Computed values

Zr4AlN3 in Pm-3m, No. 221; MACE-MPA-0 (machine-learned potential); compression modulus 171 GPa
chalcopyrite CuGaSe2 in I-42d, +2.25% biaxial strain in the (110) plane, other dimensions held; HSE06; calculated direct band gap 1.204 eV; strain energy Es 10.26 meV/atom; mean in-plane normal stress in the tension-positive convention 3.139 GPa; vs experiment: unstrained CuGaSe2 (I-42d): band gap = 1.7 eV (experimental value quoted from Samanta)
Ag2Ga2SeTe3 in C2, No. 5; AM05; calculated band gap 0.3 eV
ScGa2AlN4 in Amm2; MACE-MPA-0 (machine-learned potential); lowest zone-center optical phonon frequency (negative if imaginary) 118.3 1/cm